Computed values

Within hybrid DFT (HSE06), germanium incorporated on the silver sublattice (Ge(Ag)) in delafossite AlAgO2 (R-3m, #166) (doped with 25% germanium) is found to have a calculated widest band gap in the vicinity of the Fermi level of 1.050 eV and a calculated energy gap between occupied and unoccupied states of 0.000 eV. Measurements on undoped AlAgO2 (R-3m) find an optical gap of 3.6 eV (powder, diffuse reflectance).
Li2K2SeTe (P4mm, #99) was studied in HISS, where its calculated widest band gap in the vicinity of the Fermi level equals 3.609 eV and its calculated energy gap between occupied and unoccupied states equals 3.609 eV.
Within DD-r2SCANH, ruthenium incorporated on the tantalum sublattice (Ru(Ta)) in VTaO5 (Pnma, #62) (substituted fraction x = 1/4) (remark: doubtful: the moment doesn't fit the electron count, so bands are partly filled on this k-mesh) is found to have a calculated widest band gap in the vicinity of the Fermi level of 0.863 eV, a calculated energy gap between occupied and unoccupied states of 0.000 eV, a net magnetic moment of the simulation cell (spin only) of 2 μ_B and a maximum spin magnetic moment on a single atom of 1.433 μ_B.
Within hybrid DFT (HSE06), AlZn2AgS4 (I-42m, #121) is found to have a calculated widest band gap in the vicinity of the Fermi level of 3.104 eV and a calculated energy gap between occupied and unoccupied states of 3.104 eV.
A neutral C vacancy (site 2 of 6) in TiSi2C3 (Cm) (48-atom cell) was studied in DFT (PBEsol) (remark: doubtful), where its calculated widest band gap in the vicinity of the Fermi level equals 0.636 eV.
Within DSH, palmierite-type Nb2Ba3O8 (R-3m, #166) is found to have a calculated widest band gap in the vicinity of the Fermi level of 7.652 eV and a calculated energy gap between occupied and unoccupied states of 7.652 eV.
Within DFT (r2SCAN), phosphorus incorporated on the sulfur sublattice (P(S)) (2-fold site) in PtGeS2Se (C2/m, #12) (doped with 12.5% phosphorus) is found to have a calculated widest band gap in the vicinity of the Fermi level of 0.374 eV and a calculated energy gap between occupied and unoccupied states of 0.357 eV.
The neutral oxygen vacancy (V(O)) (next to 3 Cd and 1 Sn) in SnCd4GeO8 (C2/m, #12) (supercell of 28 atoms) was studied in HISS, where its calculated widest band gap in the vicinity of the Fermi level equals 1.499 eV and its calculated energy gap between occupied and unoccupied states equals 1.499 eV.
GeSi3 (P31m, #157) was studied in hybrid DFT (HSE06), where its calculated widest band gap in the vicinity of the Fermi level equals 0.966 eV and its calculated energy gap between occupied and unoccupied states equals 0.966 eV.
A neutral oxygen interstitial (O(i)) in Y3PO3 (P-1, #2) (supercell of 28 atoms) was studied in hybrid DFT (HSE06), where its calculated widest band gap in the vicinity of the Fermi level equals 2.158 eV and its calculated energy gap between occupied and unoccupied states equals 2.158 eV.
Within hybrid DFT (HSE06), the neutral nitrogen vacancy (V(N)) (site 6 of 6) in AlScN2 (Pmm2, #25) (supercell of 48 atoms) is found to have a calculated widest band gap in the vicinity of the Fermi level of 1.271 eV and a calculated energy gap between occupied and unoccupied states of 0.000 eV.
Within hybrid DFT (HSE06), double perovskite NbYbBa2O6 (remark: 4f levels left out) is found to have a calculated widest band gap in the vicinity of the Fermi level of 4.490 eV and a calculated energy gap between occupied and unoccupied states of 4.490 eV.